When chalcopyrite zinc tin nitride (I-42d) is calculated with PBEsol (remark: without LO-TO splitting), the highest phonon wavenumber at q = 0 (without LO–TO splitting) is 638 cm-1.
We ran HSE06 on CsYSnCl6 (P312) ((0001) in-plane biaxial strain of -1.5%) and found that its calculated band-gap energy is 4.83 eV.
When SiO2 (P41212) is measured, the highest zone-centre phonon is 1196 cm⁻¹ (powder, infrared spectroscopy). We ran r2SCAN on α-cristobalite silicon(IV) oxide (remark: without LO-TO splitting) and found that its highest phonon wavenumber at q = 0 (without LO–TO splitting) is 1203 cm-1.
When CuGeSbTe (R3m) is calculated with PBEsol, the average DOS within approximately ±0.2 eV of the Fermi level is 0.205 states/eV per atom and the ⟨v_F⟩ is 5.254 10⁵ m/s.
We ran SevenNet-l3i5+D3(BJ) (machine-learned potential) on Be2Br3Cl (P1) and found that its ω_max(Γ) of the simulation cell is 621.1 cm-1.
We ran HSE12 on RbScGeCl6 (P312) and found that its calculated band-gap energy is 4.82 eV.
When ScNbAl4 (F-43m) is calculated with RPA@r2SCAN, the E_f is -0.43 eV/atom.
When indium orthoarsenate (InAsO4) (I-4) is calculated with MACE-MPA-0 (machine-learned potential), the volume is 20.5 Å^3/atom.
When MgSc3Fe2 (P4/mmm) is calculated with PBEsol, the ω_max(Γ) of the simulation cell is 299.6 cm-1.
We ran r2SCAN+rVV10 on CaAuCuGe2 (I-4m2) and found that its volume is 18.6 Å^3/atom.
When K3AlGa2O6 (C2/m) is calculated with MACE-MPA-0 (machine-learned potential), the bulk modulus B_0 is 109 GPa.
When Pd5Pt3Si4 (I-42m) is calculated with TM, the E_f is -0.66 eV/atom.